Computed values

compound, symmetry, system, functional, remark, result, experiment
CaNiCl6, R-3, -, PBEsol+U, -, mean atomic volume 21 A^3/atom, -
InGaB2P4, P1, -, PBEsol, -, E_form -0.1 eV/atom, -
AlSiO3, P-31m, "(0001) plane strained biaxially by +1.5%, remaining dimensions unchanged", QSGW, -, calculated band gap E_g 8.9 eV, -
In3GaAl3P7, R3m, -, r2SCAN, doubtful, m_e* 0.17 mₑ, -
HfNb3In2, P1, under biaxial strain of -1% in the (001) plane, SevenNet-l3i5 (machine-learned potential), -, mean atomic volume 20 A^3/atom, -
Zr3Ir2PdGaAl2, Amm2, on the lattice of Ti3Ir2PdGaAl2, r2SCAN, -, optical reflectance for 589 nm light 53.42 %; real part of the complex refractive index at 589 nm 3.824; imaginary part of the refractive index at 589 nm 3.093; real part of the complex refractive index at 193 nm 1.997; imaginary part of the refractive index at 193 nm 2.465, -
NiGaF5, Immm, -, PBEsol, -, largest local magnetic moment (spin contribution) 1.724 μ_B, -
BaTiSe3 (barium titanium selenide), P3m1, strained +3% in shear between [0001] and [11-20], PBE0, -, calculated band gap E_g 1.9 eV, unstrained BaTiSe3 (P31c): band gap = 0.2 eV (lowest absorption edge in polarised infrared transmission)
La2Pd4Ga3Si, P-4m2, -, MS-PBEl, doubtful, electronic density of states near the Fermi level (within about 0.2 eV) 0.559 states/eV per atom, -
Ag7Co3, C2/m, -, r2SCAN, -, crystallographic density D_x 9.984 g/cc; nearest-neighbor distance averaged over all atoms 2.665 Å; lattice constant a 9.481 Å; unit-cell parameter b 2.874 Å; c lattice constant 11.48 Å; β angle of the conventional unit cell 97.69 °, -
TaMoFe4, P-3m1, -, r2SCAN, -, lattice constant a 4.836 Å; c lattice constant 7.851 Å; crystallographic density D_x 10.45 g/cc; nearest-neighbor distance averaged over all atoms 2.517 Å, -
Ta2Ni3, P4/nmm, -1% biaxial strain in the (001) plane, r2SCAN, -, lattice constant a 3.114 Å; c lattice constant 13.74 Å; crystallographic density D_x 13.41 g/cc; nearest-neighbor distance averaged over all atoms 2.566 Å; minimum first-shell distance around Ni 2.563 Å; maximum first-shell Ni–neighbour separation r_max 2.648 Å, -